First-principles data

r2SCAN meta-GGA gives Pd2InGa5 in Immm a states at the Fermi level per eV per atom of its element (Pd 4d) of 0.19, a states at the Fermi level per eV per atom of its element (In 5s) of 0.12, a states at the Fermi level per eV per atom of its element (In 5p) of 0.28, a states at the Fermi level per eV per atom of its element (Ga 4s) of 0.099 and a states at the Fermi level per eV per atom of its element (Ga 4p) of 0.25.

r2SCAN meta-GGA gives BaGaInPt2 in P4/nmm, no. 129 a nearest neighbours (Pt–Ga) of 2.58 Å, a nearest neighbours (Pt–In) of 2.79 Å and a nearest neighbours (Ba–Pt) of 3.39 Å.

r²SCAN + spin-orbit coupling predicts that LiCeF5 in I41/a has a r2SCAN gap with the coupling of 2.62 eV.

r2SCAN meta-GGA gives Mn3NiTa2 in R-3m, no. 166 a quadrupole coupling size (Mn) of 16.2 MHz, a highest NQR line (Mn) of 4.69 MHz, a field gradient Vzz (Ni) of -1.24 ×10²¹ V/m², a field gradient's asymmetry (Ni) of 0.16, a quadrupole coupling size (Ni) of 4.86 MHz and a highest NQR line (Ni) of 2.44 MHz.

r2SCAN meta-GGA gives CoRh3Sc4 in P4/mmm, no. 123 a width of hyperbolic range of 0.00 eV and a mean interband ε2 from 800 to 2500 nm of 40.

r2SCAN meta-GGA predicts that CoCuPdZr2 in P2_1/m, no. 11 has a mean Bader basin volume (Zr) of 14.6 Å³, a mean Bader basin volume (Co) of 15.8 Å³, a mean Bader basin volume (Pd) of 23.0 Å³ and a mean Bader basin volume (Cu) of 15.1 Å³.

r2SCAN meta-GGA predicts that Ga3MgRh4 in R-3m, no. 166 has a nearest neighbours (Rh–Ga) of 2.53 Å and a nearest neighbours (Mg–Rh) of 2.64 Å.

r²SCAN+rVV10 predicts that LiUI6 in P-31m has a sizes of spin moments (with spin-orbit coupling, U) of 1.29 μB.

r²SCAN+U gives F12Fe3Rb4 in C2/m, no. 12 an electron density of states mass of 26 m_e, an effective density of conduction states at 300 K of 3.3e+21 per cm³, a distance to the next conduction band of its spin of 0.00 eV, a distance to the conduction bottom of the other spin of 1.79 eV, a hole density of states mass of 18 m_e and an effective density of valence states at 300 K of 1.8e+21 per cm³.

r2SCAN meta-GGA predicts that Ba2Ga3InSn4 in P-4m2, no. 115 has a quadrupole coupling size (In) of 106 MHz and a highest NQR line (In) of 17.6 MHz.

r2SCAN meta-GGA predicts that BaAu10Sn in Pmmm has an interband ε2 (3 eV) of 9.4 and an interband ε2 (5 eV) of 5.3.

r2SCAN meta-GGA gives PTeY in Pnma, no. 62 a volume of 25 Å³/atom.

r²SCAN + spin-orbit coupling gives HgSiTe4Tl2 in I-42m, no. 121 a valence spin splitting of 2 meV, a valence spin splitting coefficient α of 0.15 eV Å and a conduction spin splitting of 9 meV.

r²SCAN + spin-orbit coupling predicts that C10H9AuBrNS in P-1, no. 2 has a valence spin splitting of 0.00 meV, a valence spin splitting coefficient α of 0.00 eV Å, a conduction spin splitting of 0.00 meV and a conduction spin splitting coefficient α of 0.00 eV Å.

r2SCAN meta-GGA gives Sc5ZrAl6 in Immm a nearest neighbours (Sc–Al) of 2.89 Å and a nearest neighbours (Zr–Al) of 2.93 Å.

r2SCAN meta-GGA predicts that AlCoGa2Ir2Zr3 in Amm2, no. 38 has a mean Bader basin volume (Zr) of 13.3 Å³, a mean Bader basin volume (Co) of 18.5 Å³, a mean Bader basin volume (Ir) of 25.2 Å³, a mean Bader basin volume (Ga) of 16.0 Å³ and a mean Bader basin volume (Al) of 9.1 Å³.

r²SCAN+rVV10 shifted to the HSE06 gap gives Ag2CuTaTe4 in P-42m, no. 111 a refractive index at long wavelengths of 2.86, an electronic permittivity of 8.17, a refractive index at 589 nm of 3.38, a birefringence at long wavelengths of 0.115, a birefringence at 589 nm of 0.264 and an onset of direct absorption at 1 per μm of 2.37 eV.

HSE06 hybrid DFT predicts that AsBa4BiCl2 in P2/m, no. 10 has a computed least direct gap of 1.20 eV, a computed band gap with spin-orbit coupling of 0.89 eV and a computed least direct gap with spin-orbit coupling of 0.89 eV.

r²SCAN+U predicts that RbLiNpO3 in Cmcm has a nearest neighbours (Li–O) of 1.90 Å, a nearest neighbours (Np–O) of 2.26 Å and a nearest neighbours (Rb–O) of 3.03 Å.

r²SCAN+U predicts that CrO4Ta in P2_1/c, no. 14 has a shear modulus of 115 GPa, a Young's modulus of 295 GPa, a Poisson ratio of 0.29, a density of 7.51 g/cm³, a hydrostatic bulk modulus of 230 GPa and a universal anisotropy index of 1.6. Experimentally, CrO4Ta (alloy, P42/mnm) has a shear modulus of 107 GPa, a Young's modulus of 268 GPa and a bulk modulus of 181 GPa.

r2SCAN meta-GGA predicts that GaMnPd3 in C2/c, no. 15 has a resistivity times mean free path along worst axis of 21.6 ×10⁻¹⁶ Ω m².

r2SCAN meta-GGA gives Nb5Si4 in P63/mcm an interband ε2 (0.5 eV) of 82, an interband ε2 (0.75 eV) of 57, an interband ε2 (1 eV) of 40, an interband ε2 (1.25 eV) of 40, an interband ε2 (1.5 eV) of 30 and an interband ε2 (2 eV) of 19.

HSE06 hybrid DFT gives CuNiS2 in I-42d, no. 122 a computed least direct gap of 0.62 eV.

r²SCAN+rVV10 gives Tl2GeCl4 in I4/mmm a field gradient Vzz (Tl) of -10.4 ×10²¹ V/m², a field gradient's asymmetry (Tl) of 0.00, a field gradient Vzz (Ge) of 0.73 ×10²¹ V/m², a field gradient's asymmetry (Ge) of 0.00, a quadrupole coupling size (Ge) of 3.44 MHz and a highest NQR line (Ge) of 0.573 MHz.